{"compound": "Cu₂SiSe₃", "space_group": "Cc", "method": "HSE06", "computed minimum direct energy gap [eV]": 1.42, "bandgap calculated with spin–orbit coupling (SOC) [eV]": 1.38}
{"compound": "RaB₂O₄", "space_group": "Pbcn", "method": "HSE06", "computed minimum direct energy gap [eV]": 6.07}
{"compound": "In₄Al₂S₉", "space_group": "P2₁", "method": "HSE06", "computed minimum direct energy gap [eV]": 3.19}
{"compound": "Mg₄Re₂Te₃O₂₀", "space_group": "P3̄", "method": "r2SCAN+rVV10", "computed minimum direct energy gap [eV]": 2.48}
{"compound": "NaLiCuPO4", "space_group": "C2221", "method": "HSE06", "computed minimum direct energy gap [eV]": 4.01, "density ρ [g/cm^3]": 3.31, "decomposition energy ΔEd (compound minus competing phases) [meV/atom]": 65}
{"compound": "Li₄Cu₂Zn₇Al₄Se₁₆", "space_group": "I4̄2m", "method": "HSE06", "computed minimum direct energy gap [eV]": 2.29}
{"compound": "NaSr₂LaBe₈N₈", "space_group": "P422", "method": "r2SCAN", "computed minimum direct energy gap [eV]": 2.52, "bandgap calculated with spin–orbit coupling (SOC) [eV]": 2.45}
{"compound": "2H-AgAlO₂", "method": "HSE06", "computed minimum direct energy gap [eV]": 4.09, "bandgap calculated with spin–orbit coupling (SOC) [eV]": 2.84, "experiment": "AgAlO2 (Pna21): optical gap = 2.8 eV (give or take 0.1, at an unstated temperature, by diffuse reflectance, on a powder)"}
{"compound": "RaGe4O9", "space_group": "P-6c2", "method": "HSE06", "computed minimum direct energy gap [eV]": 4.88, "bandgap calculated with spin–orbit coupling (SOC) [eV]": 4.77}
{"compound": "Ca3USi2O10", "space_group": "C2/m", "method": "HSE06", "computed minimum direct energy gap [eV]": 3.97, "density ρ [g/cm^3]": 4.60, "decomposition energy ΔEd (compound minus competing phases) [meV/atom]": 14}
{"compound": "CsRbIn2Te4", "space_group": "P4/nbm", "method": "HSE06", "computed minimum direct energy gap [eV]": 1.87, "bandgap calculated with spin–orbit coupling (SOC) [eV]": 1.57}
{"compound": "beta-ZnC₂O₄", "method": "HSE06", "computed minimum direct energy gap [eV]": 5.18}
{"compound": "MgAl2Te4", "space_group": "R-3m", "method": "HSE06+D3", "computed minimum direct energy gap [eV]": 1.67, "bandgap calculated with spin–orbit coupling (SOC) [eV]": 1.07, "density ρ [g/cm^3]": 4.77, "decomposition energy ΔEd (compound minus competing phases) [meV/atom]": 24}
{"compound": "Ag₂O(SO₄)₂", "space_group": "I4₁md", "method": "HSE06", "computed minimum direct energy gap [eV]": 2.14}
{"compound": "Rb₄Li₃CuSe₂S₂", "space_group": "P4̄m2", "method": "HSE06", "computed minimum direct energy gap [eV]": 2.86, "bandgap calculated with spin–orbit coupling (SOC) [eV]": 2.76}
{"compound": "Lu2CrO6", "space_group": "P212121", "method": "HSE06", "computed minimum direct energy gap [eV]": 2.10}
{"compound": "pyrochlore Dy₂Ti₂O₇", "method": "HSE06", "remark": "4f levels left out", "computed minimum direct energy gap [eV]": 4.51, "bandgap calculated with spin–orbit coupling (SOC) [eV]": 4.49}
{"compound": "Ca₂PbF₆", "space_group": "I4/mmm", "method": "HSE06", "computed minimum direct energy gap [eV]": 6.02}
{"compound": "BeI₂", "space_group": "Ibam", "method": "HSE06+D3", "computed minimum direct energy gap [eV]": 4.76, "density ρ [g/cm^3]": 4.55, "decomposition energy ΔEd (compound minus competing phases) [meV/atom]": 16, "experiment": "density = 4.325 g/cm³ (orthorhombic, 298 K)"}
{"compound": "BaTe₃O₉", "space_group": "P2₁/m", "method": "HSE06", "computed minimum direct energy gap [eV]": 3.44, "bandgap calculated with spin–orbit coupling (SOC) [eV]": 3.45, "density ρ [g/cm^3]": 5.81, "decomposition energy ΔEd (compound minus competing phases) [meV/atom]": 23}
{"compound": "MgSc₂Se₄", "space_group": "P6₁22", "method": "HSE06", "computed minimum direct energy gap [eV]": 1.82, "experiment": "MgSc2Se4 (Fd-3m): optical gap = 2.3 eV (a weak edge, below a stronger one near 2.8 eV, at 295 K, from a Tauc plot of absorption, on a powder)"}
{"compound": "CsPt₂Se₃", "space_group": "R3̄m", "method": "HSE06", "computed minimum direct energy gap [eV]": 1.78, "bandgap calculated with spin–orbit coupling (SOC) [eV]": 1.62}
{"compound": "BPH", "space_group": "Cm", "method": "HSEsol", "computed minimum direct energy gap [eV]": 2.89, "density ρ [g/cm^3]": 2.13, "decomposition energy ΔEd (compound minus competing phases) [meV/atom]": 49}
{"compound": "Ba2MgTe3", "space_group": "Pnma", "method": "HSE06", "computed minimum direct energy gap [eV]": 2.27, "bandgap calculated with spin–orbit coupling (SOC) [eV]": 2.01, "density ρ [g/cm^3]": 5.01, "decomposition energy ΔEd (compound minus competing phases) [meV/atom]": 8}
{"compound": "corundum-type In₂O₃", "method": "HSE06", "computed minimum direct energy gap [eV]": 2.80, "experiment": "In2O3 (cubic, Ia-3): band gap = 2.8 eV (direct)"}
{"compound": "MgAl₂SiN₄", "space_group": "Pc", "method": "HSE06", "computed minimum direct energy gap [eV]": 5.49}
{"compound": "calcite-type AlBO₃", "space_group": "R3̄c", "method": "HSEsol", "computed minimum direct energy gap [eV]": 8.02, "density ρ [g/cm^3]": 3.68, "decomposition energy ΔEd (compound minus competing phases) [meV/atom]": 6}
{"compound": "TlYTeSe", "space_group": "P6₃mc", "method": "HSE06", "computed minimum direct energy gap [eV]": 2.54, "bandgap calculated with spin–orbit coupling (SOC) [eV]": 1.19}
{"compound": "Be₄ThN₄", "space_group": "P4/nbm", "method": "HSE06", "computed minimum direct energy gap [eV]": 4.03, "bandgap calculated with spin–orbit coupling (SOC) [eV]": 3.91}
{"compound": "TlBa₂TaO₆", "space_group": "Fm3̄m", "method": "HSE06", "computed minimum direct energy gap [eV]": 4.17, "bandgap calculated with spin–orbit coupling (SOC) [eV]": 3.85}
{"compound": "Bi4Si3O11(O2)", "space_group": "C2", "method": "HSE06", "computed minimum direct energy gap [eV]": 4.92, "bandgap calculated with spin–orbit coupling (SOC) [eV]": 4.41, "density ρ [g/cm^3]": 6.43, "decomposition energy ΔEd (compound minus competing phases) [meV/atom]": 89}
{"compound": "BaLaMgSbO₆", "space_group": "Pc", "method": "HSE06", "computed minimum direct energy gap [eV]": 5.21, "bandgap calculated with spin–orbit coupling (SOC) [eV]": 5.13}